HSE06 gives the (100) face of Sr4Bi2O (space group I4mm) (5.0 Å thick layer) a calculated smallest valence-to-conduction band gap at the same k-point of 0.924 eV. r²SCAN+rVV10 gives Tl2ReCl6 (space group Fm-3m) (remark: not the ground state) a largest single-site spin moment (m_max) of 2.022 μ_B. HSE06 gives the (100) face of V2MoB4 (space group Immm) (6.0 Å thick layer) a work function φ of 4.6 eV. PBEsol+DMFT predicts that Sc substituting for Ni in NiTa2O6 (space group P42/mnm) (1 in 4) has a largest screened d-shell local moment in the paramagnetic phase of 1.874 μ_B and a maximum instantaneous local moment of a d shell of 1.915 μ_B. PBEsol predicts that Rh3In (space group P63/mmc) has an atomic volume of 15 Å^3/atom. HSE06 gives the (010) face of ZnSnAsSb (space group Cc) (8.6 Å thick layer) an E_surf of 0.5 J/m^2. r²SCAN+SOC gives the (11-20) face of PtPdAgB (space group R3m) (6.1 Å thick layer) a work function φ of 4.8 eV. PBEsol+D3(BJ) predicts that the (11-20) face of CdZn4S2Te3 (space group R3m) (6.2 Å thick layer) has an E_vac − E_CBM of 3.6 eV. PBEsol predicts that the C_i^0 defect in Nb5Ga2Sb (space group I4/mcm) (32-atom supercell, referenced to the pure elements) has a formation energy of 0.4 eV. r²SCAN+D3(BJ)-ATM+SOC predicts that the C_i^0 defect in Ti2MoRu (space group P4/mmm) (32-atom supercell) has an electronic density of states near the Fermi level (within about 0.4 eV) of 0.718 states/eV per atom. PBEsol+DMFT gives a slab model of the (110) surface of Mn2FeGa (~8 Å thick, outermost Ga replaced by Sn) a largest screened d-shell local moment in the paramagnetic phase of 2.903 μ_B and a maximum instantaneous local moment of a d shell of 3.216 μ_B. r2SCAN gives the Cr_Fe defect in Heusler FeCo2Ga (with 25% chromium) an electronic density of states near the Fermi level (within about 0.4 eV) of 0.512 states/eV per atom, a spin polarisation near the Fermi level of 16.46 %, a total spin magnetic moment of the cell of 18.43 μ_B and a largest single-site spin moment (m_max) of 2.887 μ_B. r²SCAN+SOC predicts that the V_Hf^0 defect in Hf2ZnC (space group R-3m) (28-atom supercell, referenced to the pure elements) (remark: doubtful: it includes the strain energy of another functional's geometry) has a formation energy of 5.0 eV. r2SCAN gives In substituting for Ge in Ni7GeSb2P2 (space group I4/mmm) (1 in 4) an electronic density of states near the Fermi level (within about 0.4 eV) of 0.398 states/eV per atom. SCAN gives the (001) face of low cristobalite (SiO2) (8.8 Å thick layer) an E_vac − E_CBM of 4.2 eV. Measurements on SiO2 (amorphous) find an electron affinity of 0.9 eV (300 K, approximate). r²SCAN-L predicts that Sr2FeTaO6 (space group P21/c) (remark: not the ground state) has a net magnetization of 0.5 Bohr magnetons per atom. r²SCAN+rVV10 predicts that the Si_As defect (site 1 of 2) in Al8P3As2Sb3 (space group Cm) (1 out of 4) has a calculated maximum gap around the Fermi energy of 0.763 eV and a calculated E_LUMO − E_HOMO of 0.000 eV. PBEsol+D3 gives the (11-20) face of CsZnAs (space group P-6m2) (8.4 Å thick layer) (remark: doubtful: it includes the strain energy of another functional's geometry) an E_surf of 0.5 J/m^2. MACE-MPA-0 (machine-learned potential) predicts that Zr2Ta2Rh (space group I4/mmm) has a lowest optical phonon frequency at Γ (imaginary shown as negative) of 83.65 cm⁻¹. HSE06 predicts that the Br_S defect (site 4 of 6) in TlSbP2S6 (space group P21) (1 out of 24) has a calculated maximum gap around the Fermi energy of 1.830 eV and a calculated E_LUMO − E_HOMO of 0.000 eV. In the lab, undoped TlSbP2S6 (P21) shows a band gap of 2.34 eV (powder, diffuse reflectance). LDA predicts that the B_i^0 defect in Zr3N2 (space group R-3c) (30-atom supercell) has an electronic density of states near the Fermi level (within about 0.4 eV) of 0.441 states/eV per atom. PBEsol gives TiVNi2Si3Ge (space group C2/m) a formation energy per atom of -0.4 eV/atom. LDA gives the (001) face of TaPd2 (space group I4/mmm) (12.5 Å thick layer) an electronic density of states near the Fermi level (within about 0.2 eV) of 0.719 states/eV per atom. r2SCAN predicts that ZrRuCoAl (space group Imm2) has a K0 of 193 GPa. PET-OMat-S (machine-learned potential) gives Co2PdCu3Sn2 (space group Fmmm) a S-wave velocity of the polycrystalline material of 1.910 km s⁻¹ and a Debye temperature from elastic constants of 264.4 K. HSE06 predicts that the V_Pd^0 defect in WPd2 (space group Immm) (27-atom supercell) has an electronic density of states near the Fermi level (within about 0.4 eV) of 0.449 states/eV per atom. r²SCAN+rVV10 predicts that LaLu3Cr4C2Si4 (space group Amm2) has a formation energy per atom of -0.5 eV/atom. r2SCAN predicts that the V_Ba^0 defect (site 2 of 3) in Ba6In2O (space group P21/c) (36-atom supercell) has an electronic density of states near the Fermi level (within about 0.4 eV) of 0.957 states/eV per atom. MACE-MPA-0 (machine-learned potential) predicts that Ag substituting for Ti (site 1 of 8) in Ti2Ta (space group P21/m) (1 in 32) has a ΔE_sub of 0.2 eV. r2SCAN gives NiPtBi3 (space group P21/m) an electronic density of states near the Fermi level (within about 0.4 eV) of 0.502 states/eV per atom. PBEsol gives BaCaZn4O6 (space group C2/m) an atomic volume of 12 Å^3/atom. r²SCAN+SOC gives TaW2SnS8 (space group P3m1) an electronic density of states near the Fermi level (within about 0.4 eV) of 0.199 states/eV per atom.